Computed values

We ran r2SCAN on FeB4 in Pnnm and found that its lattice constant a is 4.509 Å, its lattice constant b is 5.251 Å and its lattice constant c is 3.000 Å. As measured, it has a = 4.579, b = 5.298, c = 2.999 Å (orthorhombic Pnnm, single crystal X-ray diffraction, on the paper's own axes).
When a (110)-oriented Hf4CuZn3 surface in P4/mmm (4.6 Å film) is calculated with r2SCAN+D3(BJ), the calculated band gap is 0.0 eV.
We ran HSE06 on a neutral F self-interstitial (F_i) in CsHPtF6 in C2 (36-atom cell) and found that its calculated widest gap near the Fermi level is 3.285 eV, its calculated gap between filled and empty levels is 0.101 eV, its net spin moment of the cell is 1 μB and its largest spin moment on one atom is 0.392 μB.
We ran r2SCAN on a (100)-oriented U2Fe2Sn surface in P4/mbm (10.8 Å film) and found that its density of states within about 0.2 eV of the Fermi level is 1.379 states/eV per atom.
We ran r2SCAN on N substituting for O (3-fold site) in Na2Te2O7 in Imma (1 in 28) and found that its net spin moment of the cell is 1 μB and its largest spin moment on one atom is 0.692 μB.
When a (110)-oriented HfMoN surface in P4/nmm (9.0 Å film) is calculated with MS-B86bl, the density of states within about 0.2 eV of the Fermi level is 0.341 states/eV per atom.
When the neutral Sb vacancy (V_Sb) in ordered GaAs0.6Sb0.4 in I-4m2 (30-atom cell, from the pure elements) is calculated with optB86b-vdW (remark: doubtful: it includes the strain energy of another functional's geometry), the formation energy is 2.3 eV.
We ran PET-MAD-S 1.6 (machine-learned potential) on a (100)-oriented Ta2WTiC4 surface in I-4m2 (11.0 Å film) and found that its surface energy is 1.3 J/m2.
We ran HSE06 on a (11-20)-oriented SrCuGe surface in P6_3/mmc (8.3 Å film) and found that its calculated band gap is 0.0 eV.
When a (001)-oriented Pt6Ni5Zn surface in Immm (11.4 Å film) is calculated with PBEsol, the surface energy is 2.4 J/m2.
We ran HSE06 on Co on the Rh site (Co_Rh) in RhZn2Ga in P4/mmm (1 in 8) and found that its density of states within about 0.4 eV of the Fermi level is 0.323 states/eV per atom.
When the neutral Hf vacancy (V_Hf) (site 2 of 3) in Hf6C5 in R-3m (33-atom cell) is calculated with HSE06, the density of states within about 0.4 eV of the Fermi level is 0.260 states/eV per atom.
When a (010)-oriented TiW2NbO8 surface in Cmm2 (10.3 Å film) is calculated with LDA (remark: doubtful: it includes the strain energy of another functional's geometry), the surface energy is 1.5 J/m2.
When the (010) surface of LaYPt2 in Amm2 (7.6 Å film) is calculated with HSE06, the work function is 3.1 eV.
We ran HSE06 on Cr on the Mg site (Cr_Mg) in MgSiO3 perovskite (1 in 8) (remark: doubtful) and found that its calculated widest gap near the Fermi level is 3.919 eV. When undoped MgSiO3 (enstatite, Pbca) is measured, the band gap is 8.8 eV (300 K, normal-incidence specular reflectance).
We ran PBEsol on WNi2Ru2 in C2/m and found that its formation energy is 0.0 eV/atom.